Q: What does BEEF-vdW give for BaPtAl2 (space group R3m, no. 160)?
A: The volume is 25.8 Å³ per atom.

Task: estimate the DFT (LDA) result for CdHg3ZnTe5 (space group R3m, no. 160).
Answer: volume 32.5 Å³ per atom

Q: What does DFT-PBEsol give for LuSeH (space group P-6m2, no. 187)?
A: The volume is 14.9 Å³ per atom.

Task: estimate the DFT-r2SCAN result for Pb3GeSi6 (space group R3m, no. 160).
Answer: volume 25.9 Å³ per atom

Task: estimate the DFT-PBEsol result for ScInTe2 (space group Cm, no. 8).
Answer: volume 29.2 Å³ per atom

Task: estimate the DFT-PBEsol result for triiron tetraselenide (Fe3Se4) (space group Fd-3m, no. 227) (remark: not the ground state).
Answer: volume 16.8 Å³ per atom
As measured, Fe3Se4 (C2/m) has a volume of 17.70 Å³/atom (diffraction).

Task: estimate the DFT-r2SCAN result for Zr3Nb2TiN6 (space group P3m1, no. 156).
Answer: volume 11.2 Å³ per atom

Task: estimate the PET-OMat-S (machine-learned potential) result for Ir3In2Al (space group P4/mmm, no. 123) (+3.6% biaxial strain in the (001) plane).
Answer: volume 16.4 Å³ per atom